First-principles data

Q: What does HSE06 hybrid DFT give for ordered ZnTe0.875S0.125 [F-43m]?
A: The net magnetization is 0.00 μ_B/atom.

Q: What does HSE06 hybrid DFT give for HgZn2Te3 [Imm2]?
A: The enthalpy of formation is -0.50 eV/atom.

Task: estimate the r2SCAN+rVV10 result for the (210) facet of GeHfMo [Pnma].
Answer: surface energy per unit area 2.26 J/m^2

Task: estimate the r2SCAN+rVV10 result for Cd2GeSe4 [I-42m].
Answer: a-axis lattice thermal conductivity at 300 K (r2SCAN, phonon BTE) 2.35 W/(m·K), r2SCAN lattice thermal conductivity κ_L in the b direction at 300 K from the phonon Boltzmann equation 2.35 W/(m·K), κ_L along c at 300 K (r2SCAN-BTE) 3.55 W/(m·K), Λ at κ_cum/κ_L = 0.5 (r2SCAN phonon BTE, 300 K) 68.1 nm, isotopically pure average lattice thermal conductivity at 300 K (r2SCAN, BTE) 2.78 W/(m·K) and relative weight of four-phonon processes in the scattering of heat-conducting phonons at 300 K (r2SCAN Boltzmann transport) 15.9 %

Q: What does r2SCAN, on the structure from HSEsol, of the electrons alone, at long wavelengths give for InScTe3 [Cmc21]?
A: The refractive index n (r2SCAN) is 3.082 and the Δn (r2SCAN) is 0.670.

Task: estimate the r2SCANh result for As2B3Li3O9 [P21/c].
Answer: mean atomic volume 10.8 A^3/atom

Q: What does r2SCAN+rVV10 give for GeTe3Y [R-3]?
A: The enthalpy of formation is -0.88 eV/atom.

Task: estimate the r2SCAN+rVV10 result for orthorhombic lithium gallium sulfide.
Answer: a-axis lattice thermal conductivity at 300 K (r2SCAN, phonon BTE) 11.39 W/(m·K), r2SCAN lattice thermal conductivity κ_L in the b direction at 300 K from the phonon Boltzmann equation 10.55 W/(m·K), κ_L along c at 300 K (r2SCAN-BTE) 13.11 W/(m·K), Λ at κ_cum/κ_L = 0.5 (r2SCAN phonon BTE, 300 K) 94.7 nm, isotopically pure average lattice thermal conductivity at 300 K (r2SCAN, BTE) 11.95 W/(m·K) and relative weight of four-phonon processes in the scattering of heat-conducting phonons at 300 K (r2SCAN Boltzmann transport) 11.1 %
Experimentally, it has a thermal conductivity of 10.06 W/(m K) (along c, 296.6 K, laser flash).

Task: estimate the r2SCAN meta-GGA result for RbGdZnO3 [Cmcm].
Answer: largest local moment 6.85 Bohr magnetons, magnetisation μ_0M 0.00 T and energy advantage of parallel spin alignment over the best alternative arrangement -3 meV per magnetic atom

Q: What does HSE06 hybrid DFT give for Al5La3O12 garnet?
A: The calculated band gap is 5.20 eV.

Q: What does Boltzmann equation in the hybrid HSE06 give for barium manganese niobate [P-3m1]?
A: The coherence fraction κ_C/κ_L at 300 K (HSE06, BTE) is 18.10 % and the mean ratio of phonon linewidth to phonon frequency at 300 K from the Boltzmann equation with HSE06 force constants is 3.13 %.

Q: What does r2SCAN meta-GGA give for Ti3Al2O [P4132]?
A: The bulk elastic modulus is 158 GPa.